{"formula": "wurtzite copper hydride", "xc": "DFT-HSE06", "calculated band gap [eV]": 1.6}
{"formula": "spinel In₂CdSe₄", "case": "lattice parameters set to Lu₂CdSe₄ values", "lab value": "unstrained In2CdSe4 (α, P-42m): band gap 1.51 eV (indirect, absorption edge)", "xc": "BLYP", "remark": "doubtful: the gap is so narrow that the bands may be crossed or inverted", "calculated band gap [eV]": 0.1}
{"formula": "Cd1 Se1 Te1 Zn1", "sg": "Pmm2", "case": "under biaxial strain of -1% in the (001) plane", "xc": "HSE06@PBE", "calculated band gap [eV]": 1.5}
{"formula": "Ba2 O6 Sn1 Ti1", "sg": "Pmm2", "case": "under biaxial strain of -2.4% in the (100) plane", "xc": "DFT-PBE", "calculated band gap [eV]": 2.0}
{"formula": "strontium lanthanum gallate", "sg": "I4mm", "case": "under biaxial strain of -1.5% in the (100) plane", "xc": "HSE06@PBE", "calculated band gap [eV]": 5.2}
{"formula": "Al4 As1 P2 Sb1", "sg": "R3m", "case": "lattice parameters set to Ga₄P₂AsSb values", "xc": "PW91", "calculated band gap [eV]": 0.4}
{"formula": "Na2 O2 Zn1", "sg": "P2₁/c", "xc": "DFT-HSE06", "calculated band gap [eV]": 2.9}
{"formula": "calcium nitride fluoride", "sg": "P-3m1", "xc": "HSE06@PBE", "calculated band gap [eV]": 2.6}
{"formula": "antimony sulfoiodide", "sg": "Pnma", "case": "shear strain of +1.5% between the [010] and [100] directions", "lab value": "unstrained SbSI (Pnma): band gap 1.9 eV (powder, room-temperature diffuse reflectance)", "xc": "HSE06@PBE", "calculated band gap [eV]": 2.2}
{"formula": "rhombohedral lanthanum gallate", "lab value": "LaGaO3 (Pnma): band gap 4.4 eV", "xc": "GW (G0W0 from PBE)", "calculated band gap [eV]": 4.9}
{"formula": "In3 N6 Sc1 Y2", "sg": "C2", "xc": "DFT-HSE06", "calculated band gap [eV]": 2.3}
{"formula": "Cl3 I3 Ti2", "sg": "Amm2", "case": "uniaxial strain ∥ [100]: +0.5%", "xc": "PBE+D3(BJ)", "calculated band gap [eV]": 0.0}
{"formula": "SnPb4Ge5", "sg": "I-4m2", "xc": "SCAN", "calculated band gap [eV]": 0.0}
{"formula": "Ge1 Pt4 Si3", "sg": "R3", "case": "lattice parameters set to Co₄GeSi₃ values", "xc": "DFT-PBEsol", "calculated band gap [eV]": 0.0}
{"formula": "Ca2ZrTiO6", "sg": "I4/m", "xc": "GW (G0W0 from PBE)", "calculated band gap [eV]": 4.5}
{"formula": "AlGaB2N4", "sg": "Amm2", "case": "+1% uniaxial strain along [001]", "xc": "HSE06@PBE", "calculated band gap [eV]": 4.4}
{"formula": "wurtzite aluminum antimonide", "lab value": "AlSb (zincblende, F-43m): band gap 1.63 eV", "xc": "GLLB-SC", "calculated band gap [eV]": 1.8}
{"formula": "Co1 Se4 V1", "sg": "Cmmm", "case": "under 2.5 GPa", "xc": "DFT (LDA)", "calculated band gap [eV]": 0.0}
{"formula": "Li2TaNbO6", "sg": "R3", "case": "+1.6% uniaxial strain along [0001]", "xc": "DFT-PBEsol", "calculated band gap [eV]": 3.4}
{"formula": "Li1 O6 Rb1 Ta2", "sg": "Amm2", "case": "lattice parameters set to KLiTa₂O₆ values", "xc": "HSE06@PBE", "calculated band gap [eV]": 4.2}
{"formula": "Bi3 Sb1 Te6", "case": "2D form, uniaxial ε = +1% along the shortest lattice translation", "xc": "DFT-PBEsol", "calculated band gap [eV]": 0.8}
{"formula": "Ag1 Cl2 Na1", "sg": "P4/mmm", "case": "under biaxial strain of +2.4% in the (110) plane", "xc": "DFT-PBEsol", "calculated band gap [eV]": 1.1}
{"formula": "Hg1 Mg2 S2 Se1", "sg": "P3m1", "xc": "DFT-HSE06", "calculated band gap [eV]": 2.0}
{"formula": "Pd2 Sb2 Sr1", "sg": "I4/mmm", "case": "lattice parameters set to SrPd₂As₂ values", "lab value": "unstrained Pd2 Sb2 Sr1 (ThCr2Si2 type, I4/mmm): band gap 0 eV (a metal, no gap)", "xc": "DFT-r2SCAN", "calculated band gap [eV]": 0.0}
{"formula": "Ga2NAs", "sg": "Cm", "case": "on the lattice of Ga2NP", "xc": "DFT-PBEsol", "calculated band gap [eV]": 0.0}
{"formula": "Mo1 S2 Se6 W3", "case": "2D form", "xc": "LAK", "calculated band gap [eV]": 1.6}
{"formula": "Ge1 O2 Zn1", "sg": "Cmc2₁", "case": "under 3 GPa", "xc": "mBJ", "calculated band gap [eV]": 2.6}
{"formula": "Pb2 S1 Se1", "sg": "R-3m", "lab value": "PbS0.5Se0.5 (alloy, Fm-3m): band gap 0.33 eV (300 K)", "xc": "DFT-PBEsol", "calculated band gap [eV]": 0.4}
{"formula": "Sr3Ti2SnO9", "sg": "P-3m1", "xc": "mBJ", "calculated band gap [eV]": 3.4}
{"formula": "C1 Ge1 Si1 Sn1", "sg": "Pmm2", "case": "under 16 GPa", "xc": "PBE+D3", "calculated band gap [eV]": 0.0}
{"formula": "Ge7 Si6 Sn1", "sg": "C2", "case": "under biaxial strain of +1% in the (100) plane", "xc": "HSE06@PBE", "calculated band gap [eV]": 0.9}
{"formula": "Cs2YAgCl6", "sg": "Fm-3m", "case": "-2% biaxial strain in the (001) plane", "xc": "DFT-PBE", "calculated band gap [eV]": 3.8}